## pyrite-type platinum diantimonide (Pa$\bar{3}$)
r²SCAN+D3 results
longitudinal sound speed: 4.54 km/s
transverse sound velocity: 2.61 km/s
θ$_{D}$: 304 K
observed: Debye temperature = 330 K (pyrite, single crystal, 0 K, calorimetric, approximate)

## orthorhombic CaSnO$_{3}$ (calcium tin oxide) (Pnma)
r²SCANh results
G$_{iso}$: 92.5 GPa
polycrystalline Young's modulus E: 236 GPa
isotropic Poisson's ratio: 0.273
stiffness matrix element C11: 314 GPa
stiffness matrix element C12: 106 GPa
stiffness matrix element C13: 126 GPa
observed: shear modulus = 88 GPa (powder, ultrasonic interferometry)

## RhSi (P21/c)
rev-vdW-DF2 results
ΔE$_{f}$: -0.78 eV/atom
observed: RhSi (P213): formation enthalpy = -122.17 kJ/mol

## YCrO4 (I41/amd)
BEEF-vdW results
magnetic moment: 0.17 μ_B/atom

## half-Heusler ZrCoSb
LAK results
V/N: 19.4 Å³ per atom

## argyrodite-type Ag$_{7}$AsS$_{6}$, at the r2SCAN geometry
CAM-B3LYP results
calculated electronic band gap: 4.17 eV

## Ho-211 (BaHo$_{2}$CuO$_{5}$)
RPBE results
remark: 4f moments left out
local spin moment on Cu: 0.55 μB

## monoclinic RbAuI$_{3}$ (C2/m)
B3LYP results
remark: it relaxed far from the starting structure
calculated smallest direct band-gap energy E$_{g}$,dir: 1.96 eV

## 1T-PtS2 (P-3m1)
HSE06+D3 results
maximum phonon frequency at Γ with the non-analytical term correction: 360 cm-1

## cubic K$_{2}$S (dipotassium sulfide) (Fm$\bar{3}$m)
r²SCAN+rVV10 results
V/N: 33.2 Å³ per atom
observed: volume = 33.65 Å³/atom (diffraction)

## Y3Sc2Al3O12 (Ia-3d)
r²SCANh results
ΔE$_{f}$: -3.74 eV/atom

## cubic potassium niobium oxide
PBE+D3 results
lattice parameter along the a axis: 4.004 Å
observed: a = 4.021 Å (cubic perovskite)

## monoclinic K$_{2}$Sn$_{2}$S$_{5}$ (C2/c)
r²SCAN+D4 results
V/N: 26.3 Å³ per atom

## tetradymite-type Sb$_{2}$Te$_{2}$Se (R$\bar{3}$m)
r²SCAN+D3 results
ΔE$_{f}$: -0.20 eV/atom

## monoclinic K$_{3}$Ta$_{2}$AsS$_{11}$ (Cc)
r²SCANh results
calculated electronic band gap: 2.76 eV
observed: optical gap = 2.21 eV (powder, electronic absorption spectroscopy)

## Ba2GdNbO6 (I4/m)
r²SCANh results
calculated electronic band gap: 4.35 eV

## wolframite-type manganese(II) tungstate
HSE06+D3 results
remark: D3 may have made this false
V/N: 11.3 Å³ per atom
observed: volume = 11.50 Å³/atom (diffraction)

## rock-salt strontia
DFT (PBE) results
electronic contribution to the dielectric constant: 3.79
observed: electronic permittivity = 3.31 (NaCl type)

## monoclinic YCl$_{3}$ (yttrium(III) chloride) (C2/m)
DFT (PBE) results
ΔE$_{f}$: -2.36 eV/atom
observed: formation enthalpy = -1000 kJ/mol (single crystal, 298 K)

## rhombohedral Ni$_{3}$TeO$_{6}$ (trinickel tellurate) (R3)
vdW-DF3-opt2 results
calculated smallest direct band-gap energy E$_{g}$,dir: 0.34 eV
observed: optical gap = 2.6 eV (roughly, the onset of strong interband transitions, at 4.2 and 300 K, from optical transmittance, on a single crystal)

## monoclinic KEuGeS$_{4}$ (P2$_{1}$)
r²SCANh results
local spin moment on Eu: 6.28 μB

## X2-yttrium monosilicate
r²SCAN0 results
V/N: 13.2 Å³ per atom
observed: volume = 13.83 Å³/atom (diffraction)

## tetragonal Cr$_{5}$B$_{3}$ (I4/mcm)
r2SCAN meta-GGA results
local spin moment on Cr: 0.00 μB

## L12 PdAu$_{3}$ (Pm$\bar{3}$m)
BLYP results
ΔE$_{f}$: -0.07 eV/atom
observed: PdAu3 (alloy, Fm-3m): formation enthalpy = -32 kJ/mol (298 K, direct reaction calorimetry)

## Nb3Br8 (R-3m)
rev-vdW-DF2 results
magnetic moment: 0.00 μ_B/atom

## tetragonal CoGa$_{3}$ (P4$_{2}$/mnm)
r²SCANh results
ΔE$_{f}$: -0.14 eV/atom
observed: formation enthalpy = -117.6 kJ/mol, or -0.3047 eV/atom (powder, 298 K, direct synthesis calorimetry)

## monoclinic K$_{2}$WO$_{4}$ (potassium wolframate) (C2/m)
SCAN results
ΔE$_{f}$: -2.38 eV/atom
observed: formation enthalpy = -1582 kJ/mol (298.15 K, assessed thermochemical value)

## 1T-titanium(IV) selenide (P$\bar{3}$m1)
revTPSS results
lattice parameter along the a axis: 3.506 Å
unit cell dimension c: 6.175 Å
observed: a = 3.54, c = 6.01 Å (1T)

## 2H-molybdenum(IV) selenide
PBE+D3 results
ε(0): 14.8
observed: static permittivity = 20 (in the basal plane)

## marcasite-type RuAs2 (Pnnm), on the r2SCAN structure
HSE06 with spin-orbit coupling results
calculated electronic band gap: 0.97 eV
observed: optical gap = 0.8 eV (300 K, direct, approximate)

## KOH (P21/c)
BEEF-vdW results
calculated electronic band gap: 3.69 eV

## YAlO3 (Pnma)
r2SCAN meta-GGA results
stiffness matrix element C44: 148 GPa
stiffness matrix element C66: 171 GPa